First-principles data

Mg3InN3 [Ima2] was studied in DFT-r2SCAN, where its atomic volume equals 13.0 A^3/atom.
SnZrBi<sub>2</sub>S<sub>6</sub> [Pmn2<sub>1</sub>, orthorhombic] (NSP calculation) was studied in r2SCAN+rVV10, where its atomic volume equals 25.4 A^3/atom.
Ta<sub>2</sub>AuCuSe<sub>5</sub> [P2<sub>1</sub>/m, monoclinic] was studied in r2SCAN+rVV10, where its atomic volume equals 21.6 A^3/atom.
Within DFT-r2SCAN, AgAlO2 [Fmmm] is found to have an atomic volume of 15.2 A^3/atom. When AgAlO2 (P63/mmc) is measured, the volume is 11.09 Å³/atom (diffraction).